compound	space group	system	theory	remark	result	experiment
GdFe$_4$Al$_8$	I4/mmm	-	GGA-PBEsol	-	net moment 0.94 μB/atom	-
Zn$_2$Cl$_3$Br	P$\bar{6}$m2	-	GGA-PBEsol	without LO-TO splitting	top optical phonon 300 cm-1	-
lanthanum disilicide (LaSi$_2$)	P6/mmm	-	GGA-PBE	doubtful: differences from other cells or methods may come from unequal k-meshes, smearings or other settings; without LO-TO splitting	top optical phonon 374 cm-1	-
face-centered cubic nickel	-	-	GGA-PBEsol	-	density of states at the Fermi level 1.674 states/eV per atom; mean Fermi velocity 2.902 10⁵ m/s; spin polarisation near the Fermi level -80.49 %; largest spin moment on one atom 0.628 μB	ordered moment = 0.62 μB (for Ni, neutron scattering)
BaPbSn$_2$O$_6$	P4/mmm	-	r2SCAN+rVV10	-	volume 13.7 Å³/atom	-
Nb$_2$SnMoS$_8$	-	ultrathin sheet, ε = +3.2% along the shortest lattice translation, zero transverse strain	GFN1-xTB (tight binding)	doubtful: the gap is so narrow that the bands may be crossed or inverted	calculated smallest direct gap 0.029 eV	-
In2GaSbAs2	Imm2	-	GGA-PBE	-	volume 29.7 Å³/atom	-
fcc palladium	-	-	DFT-LDA	-	density of states within about 0.2 eV of the Fermi level 2.066 states/eV per atom; mean Fermi velocity 3.055 10⁵ m/s; shear modulus (Hill average) 54.41 GPa; Young's modulus (Hill average) 151.1 GPa; elastic constant C11 268.7 GPa; elastic constant C12 205.9 GPa	shear modulus = 48 GPa (fcc, 293 K), Young's modulus = 123 GPa (fcc), C11 = 227 GPa (single crystal), C12 = 173 GPa (single crystal, 298 K)
Li$_2$TaNbO$_6$	R3	+2% (0001) biaxial strain	GGA-PBE	doubtful	mean electron mass 1.41 m_e	-
SrNiOTe	Cmcm	-	GGA-PBEsol	-	density 5.826 g/cm³; mean distance to the nearest neighbour 2.222 Å; lattice constant a 4.449 Å; lattice constant b 19.23 Å; lattice constant c 3.863 Å; mean distance from the Ni site to its first shell of neighbours 1.907 Å	-
HfSn$_2$S$_3$Se$_3$	P3m1	-	LAK	-	calculated band gap 0.84 eV	-
Hf$_2$ZrTiO$_8$	Cmm2	-	GGA-PBE	-	longest distance from Hf to its first shell of neighbours 2.107 Å	-
Ga2O3	R-3	-1.2% uniaxial strain along [0001]	GGA-PBEsol	-	volume 10.1 Å³/atom	unstrained Ga2O3 (C2/m): volume = 10.44 Å³/atom (273 K, diffraction)
MoRu	P4/mmm	-	RPBE	-	density of states within about 0.2 eV of the Fermi level 1.113 states/eV per atom; mean Fermi velocity 5.766 10⁵ m/s	-
CdTiSb₂	#156	on the lattice of CdZrSb2	SCAN	doubtful	density of states within about 0.2 eV of the Fermi level 0.420 states/eV per atom	-
In2PAs	P3m1	-	r2SCAN meta-GGA	-	bulk modulus 63 GPa	-